{"compound": "rhombohedral FeBiO3", "space_group": "R3c", "observed": "volume = 12.36 Å³/atom (296 K, diffraction)", "method": "MACE-MPA-0 (machine-learned potential)", "remark": "not the ground state", "volume [Å³ per atom]": 13.1}
{"compound": "trigonal Ge2In2O5", "space_group": "P-3m1", "method": "rVV10", "volume [Å³ per atom]": 14.0}
{"compound": "trigonal InAlN2", "space_group": "P3m1", "observed": "Al0.5In0.5N (alloy, wurtzite, P63mc): optical gap = 2.56 eV (film, sputtered on sapphire, degenerate n-type 10^20-10^21 cm-3, Burstein-Moss shifted)", "method": "RPBE", "computed smallest direct gap [eV]": 0.849}
{"compound": "trigonal ZnBeSeTe", "space_group": "P3m1", "method": "WC", "remark": "doubtful", "shear modulus (Hill average) [GPa]": 28.70, "Young's modulus (Hill average) [GPa]": 75.07, "elastic constant C11 [GPa]": 101.1, "elastic constant C12 [GPa]": 45.97, "elastic constant C13 [GPa]": 39.72, "elastic constant C33 [GPa]": 136.6}
{"compound": "cubic PtTaSi", "space_group": "F-43m", "method": "MACE-MPA-0 (machine-learned potential)", "shear modulus (Hill average) [GPa]": 18.28, "Young's modulus (Hill average) [GPa]": 53.53, "elastic constant C11 [GPa]": 294.8, "elastic constant C12 [GPa]": 226.0, "elastic constant C44 [GPa]": 11.63, "Poisson's ratio (Hill average)": 0.464}
{"compound": "HfSSe", "space_group": "Cm", "method": "DFT-HSE06", "computed smallest direct gap [eV]": 1.598}
{"compound": "hexagonal Co3Hf3Ge2Si", "space_group": "P-6", "method": "PET-OMat-S (machine-learned potential)", "lowest optical phonon at the zone centre (negative if imaginary) [cm⁻¹]": 57.40}
{"compound": "Pd", "method": "TPSS", "density of states within about 0.2 eV of the Fermi level [states/eV per atom]": 2.195, "mean Fermi velocity [10⁵ m/s]": 2.800}
{"compound": "In2AlN3", "space_group": "P-3m1", "system": "+2.4% uniaxial strain along [11-20], other dimensions held", "method": "DFT-PBEsol", "remark": "doubtful", "hole mass (harmonic mean over directions) [m_e]": 0.620}
{"compound": "RuPdNi2Ge4", "space_group": "Pm", "system": "-2.25% biaxial strain in the (001) plane", "method": "DFT-PBE", "volume [Å³ per atom]": 14.7}
{"compound": "PdCo2Pt3Ni2", "space_group": "P4mm", "method": "RPBE", "energy of formation [eV per atom]": -0.07}
{"compound": "rhombohedral NbTaK2O6", "space_group": "R3m", "system": "under biaxial strain of -3% in the (11-20) plane", "method": "SevenNet-l3i5 (machine-learned potential)", "volume [Å³ per atom]": 12.9}
{"compound": "monoclinic W5TaN6", "space_group": "Pm", "system": "under biaxial strain of -0.8% in the (001) plane", "method": "DFT-r2SCAN", "lattice constant a [Å]": 5.723, "lattice constant b [Å]": 2.848, "lattice constant c [Å]": 7.678, "density [g/cm³]": 15.97, "mean distance to the nearest neighbour [Å]": 2.176, "shortest distance from W to its first shell of neighbours [Å]": 2.155}
{"compound": "LiF", "space_group": "Fm-3m", "system": "-0.8% uniaxial strain along [001]", "observed": "unstrained LiF (Fm-3m): static permittivity = 9 (298 K)", "method": "DFT (LDA)", "static permittivity": 7.8}
{"compound": "TiW", "space_group": "Pm-3m", "system": "+2.4% uniaxial strain along [111], other dimensions held", "method": "DFT-r2SCAN", "lowest optical phonon at the zone centre (negative if imaginary) [cm⁻¹]": 234.4}
{"compound": "tetragonal Sc2SnSe4", "space_group": "I-4m2", "method": "DFT-r2SCAN", "volume [Å³ per atom]": 25.4}
{"compound": "tetragonal Pd2LaGe2", "space_group": "I4/mmm", "system": "under uniaxial strain of -4.5% in the [001] direction, other dimensions fixed", "method": "DFT-PBEsol", "density of states within about 0.2 eV of the Fermi level [states/eV per atom]": 0.479, "energy relative to the unstrained cell [meV/atom]": 23.34, "uniaxial stress, positive in tension [GPa]": -9.090}
{"compound": "hexagonal MoNbN2", "space_group": "P63/mmc", "method": "DFT (LDA)", "lowest optical phonon at the zone centre (negative if imaginary) [cm⁻¹]": 139.5}
{"compound": "trigonal VBr2", "space_group": "P-3m1", "system": "at the lattice parameters of VI2", "method": "DFT-r2SCAN", "computed band gap [eV]": 2.13}
{"compound": "orthorhombic CoWHf", "space_group": "Fmmm", "system": "under biaxial strain of +0.75% in the (100) plane", "method": "DFT-PBEsol", "longest distance from Co to its first shell of neighbours [Å]": 2.615, "strain normal to the (100) plane [%]": -0.651}
{"compound": "CaTiO2Cl2", "space_group": "Pmm2", "method": "PBEsol0", "computed smallest direct gap [eV]": 3.487}
{"compound": "anatase-type ZrO2", "space_group": "I41/amd", "method": "SCAN", "remark": "doubtful", "hole mass (harmonic mean over directions) [m_e]": 1.208}
{"compound": "Ga2SeS", "system": "two-dimensional (2D) nanosheet", "method": "DFT-r2SCAN", "remark": "doubtful", "ionization potential [eV]": 6.34}
{"compound": "In2Ga3AlN6", "space_group": "P3m1", "method": "DFT-r2SCAN", "volume [Å³ per atom]": 12.6}